DFT results

Task: estimate the PET-OMAD-S+D3(BJ) (machine-learned potential) result for Sn2Pt2S7Se (space group P3m1) (-0.75% (0001) biaxial strain) (remark: doubtful: it relaxed to a cell whose proportions differ from the given one's by over 8%).
Answer: average volume per atom 18.5 A^3/atom

Task: estimate the MACE-MPA-0 (machine-learned potential) result for cubic perovskite yttrium orthoaluminate.
Answer: Voigt–Reuss–Hill shear modulus 128.0 GPa, polycrystalline Young's modulus (Hill) 314.0 GPa, C11 346.2 GPa, C12 113.6 GPa and C44 136.5 GPa

Q: What does DFT-PBEsol give for Al3As2Sb (space group P3m1)?
A: The computed minimum direct band gap is 0.677 eV.

Q: What does DFT-PBEsol give for WS3 (tungsten trisulfide) (space group Imma) (-1% (010) biaxial strain)?
A: The D(E) averaged from about 0.2 eV below to about 0.2 eV above E_F is 0.519 states/eV per atom, the energy relative to the unstrained structure is 2.311 meV/atom and the average in-plane stress (tensile positive) is -1.909 GPa.

Task: estimate the DFT-PBEsol result for ferroelectric LiNbO3 (space group R3c) (-1.5% biaxial strain in the (11-20) plane).
Answer: energy relative to the unstrained structure 4.144 meV/atom and average in-plane stress (tensile positive) -3.949 GPa

Experimentally, Co (Fm-3m) has a Young's modulus of 199.7 GPa (β (fcc), 298 K). Experimentally, Co (cubic close-packed (fcc), nanocrystalline, Fm-3m) has an ordered moment of 1.8 μB (film, 21.6 nm, for Co, 300 K, SQUID magnetometry). Experimentally, Co (hcp (A3), P63/mmc) has a shear modulus of 79.92 GPa.
Q: What does DFT (LDA) give for Co (space group Fm-3m)?
A: The D(E) averaged from about 0.2 eV below to about 0.2 eV above E_F is 1.226 states/eV per atom, the mean Fermi velocity ⟨v_F⟩ is 3.538 10⁵ m/s, the degree of spin polarisation around E_F is -57.81 %, the highest spin magnetic moment among all atomic sites is 1.565 μ_B, the Voigt–Reuss–Hill shear modulus is 137.9 GPa and the polycrystalline Young's modulus (Hill) is 355.9 GPa.

Q: What does DFT-PBEsol give for Co2PtSi6 (space group P-3m1) (in the unit cell of Co2NiSi6)?
A: The average nearest-neighbour interatomic distance is 2.231 Å and the avg. NN distance at the Pt site (8 neighbors) is 2.407 Å.

Task: estimate the DFT-PBEsol result for DyFeCo4 (space group P-6m2) (+0.5% biaxial strain in the (0001) plane).
Answer: strain perpendicular to the (0001) plane -0.409 %